Lattice constant a: theory against experiment

### AlB2 (P6/mmm)
| source | value | notes |
|---|---|---|
| r2SCAN | 2.994 Å | calculated |
| PBE | 3.009 Å | calculated |
| PBEsol | 3 Å | calculated |
| expt. | 3.009 Å | AlB2 type |
| expt. | 3.005 Å | hexagonal |

### γ2-Mn5Al8 (R3m)
| source | value | notes |
|---|---|---|
| r2SCAN | 12.82 Å | calculated |
| expt. | 12.63 Å | powder diffraction |

### Rb2SeCl6 (Fm-3m)
| source | value | notes |
|---|---|---|
| r2SCAN | 10.08 Å | calculated |
| HSE06 | 10.2 Å | calculated |
| expt. | 10 Å | K2PtCl6 type (J1_1) |
| expt. | 9.98 Å | K2PtCl6 type |

### K2TiCl6 (Fm-3m)
| source | value | notes |
|---|---|---|
| LDA | 9.419 Å | calculated |
| expt. | 9.78 Å | cubic |
| expt. | 9.792 Å | diffraction |

### Cr3Ga (Pm-3n)
| source | value | notes |
|---|---|---|
| r2SCAN | 4.544 Å | calculated |
| PBEsol | 4.535 Å | calculated |
| PBE | 4.591 Å | calculated |
| expt. | 4.645 Å | Cr3Si type |
| expt. | 4.64 Å | Cr3Si type |

### GdNaS2 (R-3m)
| source | value | notes |
|---|---|---|
| PBEsol | 3.981 Å | calculated |
| LDA | 3.944 Å | calculated |
| expt. | 4.014 Å | X-ray diffraction |
| expt. | 4.014 Å | 304 K, diffraction |
| expt. | 4.009 Å | α-NaFeO2 type, X-ray diffraction |

### ZrCoSn (P-62m)
| source | value | notes |
|---|---|---|
| r2SCAN | 7.083 Å | calculated |
| expt. | 7.133 Å | diffraction |

### Nb3S4 (P63/m)
| source | value | notes |
|---|---|---|
| PBEsol | 9.538 Å | calculated |
| r2SCAN | 9.628 Å | calculated |
| PBE | 9.638 Å | calculated |
| expt. | 9.581 Å | hexagonal |
| expt. | 9.583 Å | hexagonal |

### Sr2CuO2Br2 (I4/mmm)
| source | value | notes |
|---|---|---|
| r2SCAN0 | 3.967 Å | calculated |
| PBE0 | 3.973 Å | calculated |
| revPBE+D3 | 3.994 Å | calculated |
| HSE06 | 3.974 Å | calculated |
| LDA | 3.9 Å | calculated |
| r2SCAN | 3.974 Å | calculated |
| PBEsol | 3.939 Å | calculated |
| HSE06+D3 | 3.959 Å | calculated |
| expt. | 3.991 Å | diffraction |

### HgS (P3121)
| source | value | notes |
|---|---|---|
| PBE | 3.965 Å | calculated |
| r2SCAN+D3(BJ) | 3.897 Å | calculated |
| PBEsol | 3.874 Å | calculated |
| expt. | 4.149 Å | cinnabar, 298 K, X-ray diffraction |
| expt. | 4.14 Å | cinnabar |
| expt. | 4.146 Å | cinnabar |

### Er3Ni13B2 (P6/mmm)
| source | value | notes |
|---|---|---|
| PBE | 4.91 Å | calculated |
| expt. | 4.938 Å | 298 K |
| expt. | 4.901 Å | 298 K |

### LaRhGe3 (I4mm)
| source | value | notes |
|---|---|---|
| PBE | 4.461 Å | calculated |
| r2SCAN | 4.437 Å | calculated |
| PBEsol | 4.399 Å | calculated |
| expt. | 4.423 Å | single crystal, 300 K, single-crystal X-ray diffraction |
| expt. | 4.419 Å | body-centred tetragonal, non-centrosymmetric, 300 K, powder XRD |

### CsSmS2 (R-3m)
| source | value | notes |
|---|---|---|
| PBEsol | 4.155 Å | calculated |
| expt. | 4.161 Å | - |

### Sm3CoGaS7 (P63)
| source | value | notes |
|---|---|---|
| PBE | 9.702 Å | calculated |
| expt. | 9.728 Å | powder XRD |

### Ag2HPO4 (P3112)
| source | value | notes |
|---|---|---|
| r2SCAN | 6.321 Å | calculated |
| expt. | 6.19 Å | diffraction |

### MgLaNi4 (F-43m)
| source | value | notes |
|---|---|---|
| r2SCAN | 7.073 Å | calculated |
| expt. | 7.179 Å | MgCu4Sn type |